Computed values

Al2B3 in R-3m | r2SCAN meta-GGA | D_calc 3.09 g/cc | cohesive energy 5.17 eV per atom | DOS at EF 0.163 per eV per atom
Ir2Zn2B in Amm2 | r2SCAN meta-GGA | cell volume per atom 12 Å³ per atom [experimental value: Ir2Zn2B (Cmcm): volume 12.73 Å³/atom (diffraction)]
Nb3GeN in Cmcm | r2SCAN meta-GGA | D_calc 8.38 g/cc | energy relative to the most stable decomposition products 28 meV/atom | cohesive energy 6.43 eV per atom | DOS at EF 0.40 per eV per atom
Cu2Al3Ge in R3m | r2SCAN meta-GGA | ΔHf -0.1 eV per atom
KIrP in P4/nmm | r2SCAN+rVV10 | D_calc 5.44 g/cc | cohesive energy 4.62 eV per atom | DOS at EF 0.468 per eV per atom
NaLaSe2 in R-3m | r2SCAN+rVV10 | D_calc 4.74 g/cc | energy relative to the most stable decomposition products -44 meV/atom | cohesive energy 4.70 eV per atom
PbAlF5 in P2/c | r2SCAN meta-GGA | ΔHf -3.3 eV per atom
β-MgMoO4 in C2/m | r2SCAN meta-GGA | ε∞ (r2SCAN) 3.17
Cs3LuAs2 in Ibam | HSE06 hybrid DFT | computed E_gap 1.3 eV
tetragonal TlTcO4 | r2SCAN+rVV10 | ΔHf -1.5 eV per atom
InP: InP with 2 N added, and 2 In and 1 P removed, structure 57aeab | PBEsol | relative energy (starting structure = 0) -1.96 eV
CeOs3 in Pm-3m | DFT (PBE) | computed E_gap 0.0 eV
CaMgF4 in C2/c | a learned potential, on slabs that it relaxed and DFT didn't | average surface energy of the equilibrium crystal shape from slabs relaxed with a machine-learned potential rather than DFT 0.63 J/m^2 | fractional contribution of the dominant facet family to the Wulff surface area, using MLFF-relaxed rather than DFT-relaxed slabs 45 % | Wulff shape flatness (MLIP-relaxed slabs, no DFT relaxation) 1.02 | Wulff shape elongation (MLIP-relaxed slabs, no DFT relaxation) 1.24 | Wulff shape sphericity (MLIP-relaxed slabs, no DFT relaxation) 0.90
ZnBe2N2 in P-3m1 | HSE06 hybrid DFT | cell volume per atom 8 Å³ per atom
TbRh2Si2 in I4/mmm, (103) face | r2SCAN meta-GGA | work function φ 4.2 eV
BaFe4O7 in P312 | r2SCAN+U | ΔHf -2.0 eV per atom